Calculated properties

We ran HSE06 on monoclinic YSc$_{3}$O$_{6}$ [P2$_{1}$/m] and found that its calculated E$_{g}$ is 4.27 eV.
We ran HSE06 on monoclinic SrMg$_{3}$SnN$_{4}$ [Cm] and found that its calculated E$_{g}$ is 2.03 eV.
We ran HSE06 on sulvanite-type Cu$_{3}$NbSe$_{4}$ and found that its calculated E$_{g}$ is 2.26 eV. As measured, it has a band gap of 2.13 eV (optical).
When tetragonal GeSi$_{3}$ [P-4m2] is calculated with G0W0 with spin-orbit coupling, the calculated E$_{g}$ is 1.04 eV.
We ran G0W0 with spin-orbit coupling on tetragonal Ag$_{2}$MgGeO$_{4}$ [I-4] and found that its calculated E$_{g}$ is 2.26 eV.
We ran r2SCAN on fcc Ru and found that its calculated E$_{g}$ is 0.00 eV. Experiment gives Ru (hexagonal, P63/mmc) a band gap of 0 eV (a metal, no gap).
We ran DD-RSH-CAM with spin-orbit coupling on triclinic Bi$_{4}$O$_{7}$ [P-1] and found that its calculated E$_{g}$ is 2.66 eV. As measured, it has a band gap of 1.89 eV (optical gap quoted from earlier work).
When tetragonal CdIn$_{2}$SnP$_{4}$ [I-42m] is calculated with HSE06, the calculated E$_{g}$ is 1.30 eV.
When half-Heusler LiGaSi is calculated with HSE06, the calculated E$_{g}$ is 0.52 eV.
When orthorhombic ScInS$_{3}$ [Cmc2$_{1}$] is calculated with HSE06, the calculated E$_{g}$ is 2.98 eV.
When In2SnTe [I-42d] is calculated with r2SCAN, the calculated E$_{g}$ is 0.00 eV.
When NaTlS2 [R-3m] is calculated with r2SCANh, the calculated E$_{g}$ is 1.60 eV.